Computed values

* rhombohedral LiIr2AuO6 (R3): PBEsol volume 11 Å³/atom
* triclinic C20H16Br2 (P-1): HSE06+D3 volume 11 Å³/atom; vs observed: volume 10.60 Å³/atom (133 K, diffraction)
* tetragonal Ta7Mo (I4/mmm), biaxially strained by +1.5% in the (001) plane: TM volume 18 Å³/atom
* monoclinic Sb2AsO2 (C2/m): rev-vdW-DF2 volume 20 Å³/atom
* tetragonal V2PdSi2 (P4/mbm), biaxially strained by -1.5% in the (001) plane: r2SCAN volume 13 Å³/atom
* orthorhombic Li2Si3O7 (lithium trisilicate) (Pbcm), -1.6% strain applied along the [100] axis: rigid-ion Morse (force field) volume 12 Å³/atom; vs observed: unstrained Li2Si3O7 (Pbcm): volume 11.95 Å³/atom (298 K, diffraction)
* monoclinic CsKPH5 (Cm): PET-MAD-S 1.6 (machine-learned potential) volume 20 Å³/atom
* monoclinic Ru4NiAl5 (C2/m), -1.5% strain applied along the [010] axis: PBEsol volume 13 Å³/atom
* orthorhombic Au2Cu3 (Fdd2): SOGGA volume 14 Å³/atom
* A15 niobium-three-tin (Pm-3n), +2.4% strain applied along the [001] axis: MACE-MPA-0 (machine-learned potential) volume 19 Å³/atom; vs observed: unstrained Nb3Sn (Pm-3n): volume 18.33 Å³/atom (diffraction)
* tetragonal LiBSe2 (I-42d), -1% strain applied along the [001] axis: PBEsol volume 17 Å³/atom
* Mg2TiHg (P4/mmm): SG4 volume 19 Å³/atom
* monoclinic ZrTi2GeO8 (Cm), under 2.5 GPa pressure: rigid-ion Morse (force field) volume 12 Å³/atom
* tetragonal TiCo3 (I4/mmm): r2SCAN (remark: doubtful) volume 12 Å³/atom; vs observed: TiCo3 (Pm-3m): volume 11.38 Å³/atom (diffraction)
* orthorhombic Sb2GaP3 (Immm): r2SCAN volume 20 Å³/atom
* orthorhombic MgCd3Se3Te (Pmm2), biaxially strained by +0.5% in the (001) plane: PET-OMAD-S (machine-learned potential) volume 23 Å³/atom
* Li7Mg5Ni4Ag2 (Cm): PBEsol volume 15 Å³/atom
* cubic MgYNi4 (F-43m), +2% strain applied along the [110] axis: PET-OMat-S (machine-learned potential) volume 14 Å³/atom
* trigonal Ta2Cr3C2N3 (P3m1), biaxially strained by -0.75% in the (0001) plane: r2SCAN volume 9 Å³/atom
* trigonal WMo2O8 (P-3m1), biaxially strained by +2% in the (001) plane: r²SCAN+rVV10 volume 15 Å³/atom
* orthorhombic NiAg8In5 (Amm2), biaxially strained by -1% in the (001) plane: PBEsol volume 18 Å³/atom
* tetragonal CoPd5Si3 (I-4m2): HISS volume 14 Å³/atom
* triclinic SrCaSnGeSe4 (P-1): PBEsol (remark: doubtful: it relaxed to a cell whose proportions differ from the given one's by over 8%) volume 26 Å³/atom
* tetragonal MgCu2SnS4 (P-42m): PET-OMAD-S (machine-learned potential) volume 20 Å³/atom